formula; space group; case; method; remark; result; experimental value
(11-20)-oriented MgZr surface; R-3m; film thickness 10.6 Å; WC; -; work function φ 3.4 eV; -
(110)-oriented ordered W0.5Mo0.5Si2 surface; Cmme; film thickness 7.8 Å; PBEsol; -; work function φ 4.9 eV; -
WGe2SiO8; Immm; neutral Si-on-Ge antisite, 24-atom cell; PBE; -; "avg. 1NN radial relaxation around the defect (+ outward, − inward) -0.095 Å; max. displacement of host atoms 0.148 Å"; -
TiSnS4; C2/m; -; LDA; -; average DOS within approximately ±0.2 eV of the Fermi level 0.221 states/eV per atom; -
CaF2-type nickel disilicide; -; -; r2SCAN; doubtful: it includes the strain energy of another functional's geometry; formation energy per atom -0.3 eV/atom; formation enthalpy = -85.8 kJ/mol
Hf2S2SeTe; P3m1; I_Te, substituted fraction x = 1/4; r2SCAN+D3(BJ); -; "lattice parameter a 3.731 Å; c lattice constant 12.44 Å; average distance from the impurity site to the 3 nearest atoms 2.933 Å; relative variation of the volume per atom -0.348 %"; -
(110)-oriented AlRhCo2 surface; Pmmm; film thickness 4.2 Å; PBEsol; -; net magnetic moment μ 0.9 μ_B/atom; -
open-framework Si (Si24); Cmcm; (001) surface, 12.7 Å film, hydrogen-capped; PBEsol; -; "distance between the slab's top and bottom atomic planes, not counting H 10.26 Å; shortest distance between non-H atoms 2.333 Å"; -
Si4GeC3; P3m1; -; PBEsol; -; average DOS within approximately ±0.4 eV of the Fermi level 0.223 states/eV per atom; -
Li4SrB2O6; P42/mnm; -; PBE; -; "crystallographic density D_x 2.712 g/cm3; mean NN distance 1.663 Å; lattice parameter a 8.905 Å; c lattice constant 3.598 Å; average distance d_avg from Sr to the 6 nearest atoms 2.584 Å"; -
C15 CaPt2; -; In_Pt, substituted fraction x = 1/16; PET-OMAD-S (machine-learned potential); -; energy of substitution 0.4 eV; -
La2Zn17; R-3m; Hf_La, substituted fraction x = 1/4; r2SCAN+rVV10; -; energy of substitution 1.9 eV; -
(110)-oriented zinc-blende Si0.5Ge0.5 surface; -; d_slab = 9.9 Å, hydrogen termination; PBE; -; CBM depth below vacuum 3.4 eV; -
C54 TiGe2; Fddd; (001) surface, 10.9 Å film; PET-OMat-S (machine-learned potential); -; surface formation energy 1.3 J/m²; -
VGe2Sb; R3m; (11-20) surface, 5.4 Å film; PBEsol; -; work function φ 4.3 eV; -
ordered Sn0.6Ge0.4; Cm; neutral V_Sn (site 2 of 6), 30-atom supercell; LDA; -; "total magnetization of the cell 0.000 μB; highest spin moment of any atom 0.000 μB"; -
PbO; -; neutral O vacancy in a sheet, 36-atom cell; r2SCAN; -; VBM depth below vacuum 3.3 eV; -
GeSiO4; Cmmm; neutral Ge-on-Si antisite, 24-atom cell; PBE+D3(BJ); -; "calculated maximum gap around the Fermi energy 2.856 eV; calculated energy separation between the highest filled and lowest empty states 2.856 eV"; -
TiSn3Si4S16; I-4m2; -; LDA; doubtful: the cell and its end members may not have kept one structure; ΔE_mix vs. P-4m2 SnSiS4 and P-4m2 TiSiS4 6.496 meV/atom; -
Y2Sc2AlN5; R3m; Ca_Y (site 1 of 2), substituted fraction x = 1/6; PET-OMAD-S (machine-learned potential); -; energy of substitution 2.0 eV; -
(010)-oriented Hf2Ti2NbN5 surface; Imm2; film thickness 6.6 Å; PBEsol; -; work function φ 2.6 eV; -
spinel cadmium aluminate; -; -; MACE-MPA-0+D3(BJ) (machine-learned potential); -; V/N 11 Å³ per atom; -
hcp gold; -; -; PBE; -; "average DOS within approximately ±0.2 eV of the Fermi level 0.304 states/eV per atom; average v_F 12.97 10⁵ m/s"; -
SbIn2Bi3; P-6m2; Si_In, substituted fraction x = 1/8; PBE; -; average DOS within approximately ±0.4 eV of the Fermi level 0.574 states/eV per atom; -
MgCd4HgS6; Cm; -; SevenNet-0 (machine-learned potential); -; formation energy per atom -0.7 eV/atom; -
(101)-oriented AuTl2 surface; I4/mcm; film thickness 8.9 Å; PBEsol; -; work function φ 3.8 eV; -
rock-salt ZrN; Fm-3m; (001) surface, 4.6 Å film; optB88-vdW; -; work function φ 3.1 eV; ZrN (Fm-3m): work function = 3.9 eV
Si3GeO8; P-4m2; -; rigid-ion Morse (force field); -; V/N 18 Å³ per atom; -
Sc2Pt3Si2; Pbam; -; PBEsol; -; average DOS within approximately ±0.4 eV of the Fermi level 0.224 states/eV per atom; -
(11-20)-oriented YScAlN3 surface; P3m1; film thickness 6.4 Å; PET-OMAD-S+D3(BJ) (machine-learned potential); -; surface formation energy 2.7 J/m²; -
zircon-type hafnium silicate; -; -; LDA; -; "lattice parameter a 6.532 Å; c lattice constant 5.937 Å"; a = 6.571, c = 5.972 Å (zircon-type tetragonal, ceramic, 300 K, X-ray diffraction)
GaAlO3; R3c; Ge_Al, substituted fraction x = 1/8; PET-MAD-S 1.6 (machine-learned potential); -; energy of substitution 4.8 eV; -